Simulation summary

- anti-La2O3-type Mg3Sb2: GGA-PBE cell volume per atom 27 Å³ per atom [observed: volume 26.18 Å³/atom (diffraction)]
- phenacite-type lithium tungstate: r2SCAN+rVV10, corrected for spin-orbit coupling formation energy -2.4 eV/atom [observed: formation enthalpy -1603.7 kJ/mol (hexagonal, 298 K)]
- Cr23C6 (Fm-3m): vdW-DF-cx cell length a 10.454 Å [observed: a = 10.66 Å (face-centred cubic)]
- Ca2CuO3 (dicalcium cuprate) (Immm): r²SCAN bulk modulus B 126 GPa
- ZrCl3 (zirconium trichloride) (P6_3/mcm): LDA formation energy -2.0 eV/atom [observed: ZrCl3 (phase not stated): formation enthalpy -179 kcal/mol (single crystal, 298.15 K)]
- FePS3 (iron phosphorus trisulfide) (C2/m): r2SCAN0 calculated minimum direct energy gap 3.91 eV
- KEuPSe4 (P2_1/m): B3LYP cell length a 7.170 Å, cell length b 7.223 Å, length of lattice vector c 9.329 Å, lattice angle β 106.04 degrees [observed: a = 6.847, b = 6.952, c = 9.044 Å (crystal structure refinement, on the paper's own axes)]
- Gd4GaSbS9 (Aea2): r2SCAN0 (remark: in its own antiferromagnetic order) magnetization M 0.0 μB per atom